Cs2TeO4 (space group Pnma) | HSE06 | calculated energy band gap 4.99 eV
Sr2NbO3N (space group Immm) | HSE06 | calculated energy band gap 1.20 eV
LiRhGeO4 (space group Imma) | r²SCAN | calculated energy band gap 2.11 eV
hexagonal B2S3 (space group P6_3/m) | HSE06 | calculated energy band gap 2.88 eV [observed: B2S3 (phase not stated): band gap = 3.7 eV]
monoclinic H4BIO4 (space group P2_1) | r2SCAN+D4 | calculated energy band gap 2.15 eV
orthorhombic Be(OH)F (space group Pna2_1) | HSE06 | calculated energy band gap 9.02 eV
rhombohedral Sc2W2AlC2N (space group R-3m) | r²SCAN | calculated energy band gap 0.00 eV
monoclinic PNO4 (space group P2_1/c), start: HSE06 | GW (G0W0 from HSE06) | calculated energy band gap 5.92 eV
NaSnAs (space group P63mc) | HSE06 | calculated energy band gap 0.72 eV [observed: band gap = 0.65 eV (powder, diffuse reflectance)]
trigonal ZnIn2SnTe4 (space group P3m1) | HSE06 | calculated energy band gap 0.51 eV
orthorhombic Ag3TeI (space group Pmmn) | HSE06 | calculated energy band gap 0.78 eV
orthorhombic LiNiF3 (space group Imm2) | r2SCAN+U | calculated energy band gap 5.05 eV
triclinic Na2(BF4)(BH4) (space group P1) | HSE06 | calculated energy band gap 7.99 eV
α-AlAsO4 | r²SCAN | calculated energy band gap 5.03 eV
monoclinic BaSnS2 (space group P2_1/c) | r2SCAN+rVV10 | calculated energy band gap 2.21 eV [observed: band gap = 2.4 eV (monoclinic)]
orthorhombic BaTl2 (space group Imma) | r²SCAN | calculated energy band gap 0.00 eV
cubic TlInBr2 (space group Fm-3m) | HSE06 | calculated energy band gap 1.89 eV
tetragonal LuOI (space group P4/nmm) | HSE06 | calculated energy band gap 4.20 eV
triclinic TlBiGe2Se6 (space group P1) | HSE06 | calculated energy band gap 2.01 eV
CaBe2Ge2-type SrPt2As2 | r2SCAN+rVV10 | calculated energy band gap 0.00 eV [observed: band gap = 0 eV (CaBe2Ge2 type, a metal, no gap)]
triclinic NbP3O10 (space group P1) | r²SCAN | calculated energy band gap 3.82 eV
hexagonal CaAu3P2 (space group P6_3/mmc) | PBEsol | calculated energy band gap 0.00 eV
orthorhombic BaPdAs2 (space group Cmcm) | HSE06 | calculated energy band gap 0.46 eV
rhombohedral CsGeSbCl6 (space group R3) | r2SCAN+rVV10 | calculated energy band gap 2.28 eV
tetragonal Hf3CuH4 (space group P4/mmm) | r²SCAN | calculated energy band gap 0.00 eV
monoclinic Cu14ZnB22O33 (space group Cm) | r²SCAN | calculated energy band gap 0.00 eV
Li2ThCl6 (space group P-31m) | r2SCAN+U | calculated energy band gap 4.93 eV
cubic Li2MgAs (space group F-43m) | PBE | calculated energy band gap 0.00 eV
CsBaSb (space group Pnma) | G0W0 with spin-orbit coupling | calculated energy band gap 2.21 eV
Rb2W2O7 (space group P21/c) | HSE06 | calculated energy band gap 3.93 eV
two-layer pseudowollastonite (CaSiO3) (space group C2/c) | HSE06 | calculated energy band gap 6.54 eV
YAuO2 (space group R-3m) | HSE06 | calculated energy band gap 3.58 eV